{"formula": "α-Nb2C", "sg": "Pnma", "case": "vanadium atom occupying a Nb lattice site (site 2 of 2), 1 in 16", "xc": "PBEsol", "substitution energy [eV]": 0.3}
{"formula": "HNiOCl", "sg": "P63mc", "case": "(11-20) slab, 8.3 Å film", "xc": "HSE06", "ionization energy [eV]": 7.8}
{"formula": "Ga2SeTe2", "sg": "Cc", "xc": "LDA", "remark": "doubtful: it includes the strain energy of another functional's geometry", "formation energy [eV per atom]": -0.3}
{"formula": "CaHfNi2", "sg": "P4/mmm", "case": "(110) slab, 6.8 Å film", "xc": "PBEsol", "density of states within about 0.2 eV of the Fermi level [states/eV per atom]": 0.645}
{"formula": "GaAlNP", "sg": "Pmc21", "case": "(110) surface, 9.1 Å film", "xc": "HISS", "ionization energy [eV]": 6.1}
{"formula": "Sr2NiAuN", "sg": "P4/mmm", "case": "neutral N vacancy, 30-atom cell, from the pure elements", "xc": "r2SCAN", "formation energy [eV]": 3.1}
{"formula": "ZrTaC", "sg": "C2/m", "case": "(110) slab, 12.1 Å film", "xc": "r2SCAN+SOC", "surface energy [J/m²]": 2.9}
{"formula": "Th3P4-type Np3As4", "sg": "I-43d", "xc": "PBEsol", "density of states within about 0.4 eV of the Fermi level [states/eV per atom]": 2.454, "spin polarisation near the Fermi level [%]": 86.82, "largest spin moment on one atom [μB]": 2.941, "experimental value": "ordered moment = 1.74 μB (Th3P4 type, for Np)"}
{"formula": "CuBiS2", "sg": "R-3m", "xc": "PBEsol", "volume [Å³ per atom]": 27, "experimental value": "CuBiS2 (Pnma): volume = 21.81 Å³/atom (diffraction)"}
{"formula": "LiCaMgSiN3", "sg": "C2/m", "xc": "HSE06", "theoretical band gap [eV]": 4.2, "experimental value": "LiCaMgSiN3 (C2/m): band gap = 4.6 eV (powder, doped, UV/vis reflectance edge)"}
{"formula": "CaSnN2", "sg": "R-3m", "xc": "PET-OMAD-S (machine-learned potential)", "remark": "without LO-TO splitting", "highest zone-center phonon [cm⁻¹]": 553}
{"formula": "GaAl6NP6", "sg": "Cm", "xc": "r2SCAN", "lattice constant a [Å]": 16.25, "lattice constant b [Å]": 3.762, "lattice constant c [Å]": 9.207}
{"formula": "ordered Li2BeSn0.75Ge0.25", "sg": "P-43m", "xc": "TM", "remark": "doubtful: the cell isn't fully relaxed", "formation energy [eV per atom]": -0.2}
{"formula": "TaW3Mo4", "sg": "Immm", "case": "(010) slab, 11.2 Å film", "xc": "HSE06", "theoretical band gap [eV]": 0.0}
{"formula": "WC-type HfS", "case": "(11-20) slab, 8.4 Å film", "xc": "LDA", "density of states within about 0.2 eV of the Fermi level [states/eV per atom]": 0.685}
{"formula": "Mg5RhCu4", "sg": "P4/mmm", "case": "neutral Mg vacancy (site 3 of 3), 40-atom cell, from the pure elements", "xc": "r2SCAN", "formation energy [eV]": 2.5}
{"formula": "Ba2Ga3Si", "sg": "Fmmm", "case": "In atom occupying a Si lattice site, 1 in 4", "xc": "r2SCAN", "lattice constant a [Å]": 8.754, "lattice constant b [Å]": 10.29, "lattice constant c [Å]": 15.23, "mean distance from the doped site to its 3 nearest neighbours [Å]": 2.644, "change in volume per atom [%]": 2.603}
{"formula": "YRh4Ga6", "sg": "P-6m2", "xc": "SCAN+rVV10", "density of states within about 0.4 eV of the Fermi level [states/eV per atom]": 0.376}
{"formula": "V5Cr4", "sg": "I4/mmm", "xc": "LDA", "remark": "doubtful: it includes the strain energy of another functional's geometry", "formation energy [eV per atom]": -0.1}
{"formula": "Heusler FeCo2Ge", "sg": "Fm-3m", "case": "Pb atom occupying a Co lattice site, 1 in 16", "xc": "r2SCAN+rVV10", "density of states within about 0.4 eV of the Fermi level [states/eV per atom]": 0.493, "spin polarisation near the Fermi level [%]": -44.30, "net spin moment of the cell [μB]": 48.48, "largest spin moment on one atom [μB]": 3.199}
{"formula": "LaSc2Al3", "sg": "P4/mmm", "case": "(110) slab, 12.2 Å film", "xc": "LDA", "remark": "doubtful: it includes the strain energy of another functional's geometry", "surface energy [J/m²]": 1.3}
{"formula": "Rb2CaSn", "sg": "Cmcm", "xc": "PET-OMAD-S (machine-learned potential)", "elastic Debye temperature [K]": 91.26}
{"formula": "Cs2UI4Br2", "sg": "I4/mmm", "xc": "TPSSh", "magnetic moment [μB per atom]": 0.2}
{"formula": "SnTaO3", "sg": "C2", "case": "(100) slab, 7.7 Å film", "xc": "r2SCAN+D3(BJ)-ATM", "theoretical band gap [eV]": 0.7}
{"formula": "Ti2GaN", "sg": "P63/mmc", "case": "Nb atom occupying a Ti lattice site, 1 in 16", "xc": "r2SCAN", "substitution energy [eV]": 1.0}
{"formula": "ordered Ta0.25Nb0.75Al3", "sg": "P2/m", "case": "Ni atom occupying an Al lattice site (site 1 of 6), 1 in 24", "xc": "PBEsol", "substitution energy [eV]": 1.0}
{"formula": "RbTlI2", "sg": "R3m", "xc": "MACE-MPA-0 (machine-learned potential)", "remark": "without LO-TO splitting", "highest zone-center phonon [cm⁻¹]": 73}
{"formula": "CoNiAl6", "sg": "R3m", "case": "(11-20) slab, 6.9 Å film", "xc": "PBEsol", "surface energy [J/m²]": 1.3}
{"formula": "Ta2Co", "sg": "I4/mcm", "case": "Au atom occupying a Co lattice site, 1 in 8", "xc": "LDA", "remark": "doubtful: it includes the strain energy of another functional's geometry", "substitution energy [eV]": 1.2}
{"formula": "Hf3Co2Ge3", "sg": "Cmcm", "xc": "PBEsol", "formation energy [eV per atom]": -0.7}
{"formula": "BaWN3", "sg": "P1", "case": "neutral N vacancy (site 4 of 6), 30-atom cell, from the pure elements", "xc": "r2SCAN+rVV10", "formation energy [eV]": 2.8}
{"formula": "YNiSiN", "sg": "P4/nmm", "case": "(100) slab, 3.6 Å film", "xc": "r2SCAN+rVV10", "work function [eV]": 3.6}